- Pb₃S₅Sn₂(010) (C2/m), 5.8 Å thick film: PBE0@PBE electron affinity 2.21 eV
- Al₄N₆ScY (Cm): DFT (PBE) formation energy -1.22 eV per atom
- Hf3C2N, (001) film, about 14 Å thick: DFT (PBEsol) work function 3.28 eV
- MoN₂Ti₃(010) (Imm2), 4.2 Å thick film: DFT (PBE) work function 3.28 eV
- palladium(111) (Fm3̄m), 11.2 Å thick film: PET-OMAD-S (machine-learned potential) surface energy 1.55 J/m² [measured: Pd (fcc, Fm-3m): mean surface energy = 2.1 J/m²]
- SnGeBi4Se8, sheet: r2SCAN meta-GGA (remark: doubtful: the gap is so narrow that the bands may be crossed or inverted) computed band gap 0.11 eV
- wurtzite CdSe (P63mc), (10-10) surface, 18.7 Å film: MS2 ionization potential 5.82 eV [measured: CdSe (wurtzite, P63mc): ionisation energy = 6.62 eV (photothreshold)]
- B₆CsH₆K (F4̄3m): DFT (PBEsol) volume 13.6 Å³ per atom
- Co₂O₅Sr₂ (P4/mmm), neutral V_O (next to 2 Co), supercell of 36 atoms: SCAN density of states within about 0.4 eV of the Fermi level 0.305 states/eV per atom, spin polarisation near the Fermi level -71.94 %, net spin moment of the cell 21.37 μB, largest spin moment on one atom 2.637 μB
- aluminum tantalate(001) (C2/m), 6.1 Å thick film: MACE-MPA-0 (machine-learned potential) surface energy 0.74 J/m²
- Mo₂S₃Se (P1̄), In_Mo (next to 4 S and 2 Se), 1-in-8 replacement: MS2 computed widest gap near the Fermi level 0.353 eV, computed gap between filled and empty levels 0.000 eV [measured: Mo2S3Se (alloy, P63/mmc): optical gap = 1.79 eV (1 layer, photoluminescence)]
- LiNa₃O₂ (Pn3̄m): DFT (PBEsol) highest zone-centre vibration of the computed cell 400.3 cm⁻¹